Calculated properties

Q: What does r2SCAN meta-GGA give for Sn6SiC in P3m1 (+0.75% biaxial strain in the (0001) plane)?
A: The cell volume per atom is 29 Å3/atom.

Task: estimate the r2SCAN meta-GGA result for La2Co5NiCu4 in Cmmm.
Answer: E_f -0.1 eV per atom

Q: What does PET-OMAD-S (machine-learned potential) give for Ba2AgAuO4 in C2/m (+3.38% shear strain between [100] and [001]) (remark: without LO-TO splitting)?
A: The highest Γ-point phonon frequency is 551 cm⁻¹.

Q: What does HSE06 hybrid DFT give for Ti3MoAl2 in P4/mmm?
A: The N(E) within ~0.2 eV of EF is 0.387 states/eV per atom.

Q: What does HSE06 hybrid DFT give for RbCsCd2As2 in P-3m1 (on the lattice of RbCsZn2As2) (remark: without LO-TO splitting)?
A: The highest Γ-point phonon frequency is 268 cm⁻¹.

Task: estimate the WC result for YZrAl4 in F-43m.
Answer: N(E) within ~0.2 eV of EF 0.371 states/eV per atom

Task: estimate the DFT (PBEsol) result for Sn3Ge4C in P3m1 (+2% uniaxial strain along [0001]) (remark: without LO-TO splitting).
Answer: highest Γ-point phonon frequency 547 cm⁻¹

Task: estimate the WC result for thallium hexachloroplatinate in Fm-3m.
Answer: cell volume per atom 24 Å3/atom
Experiment gives it a volume of 25.79 Å³/atom (diffraction).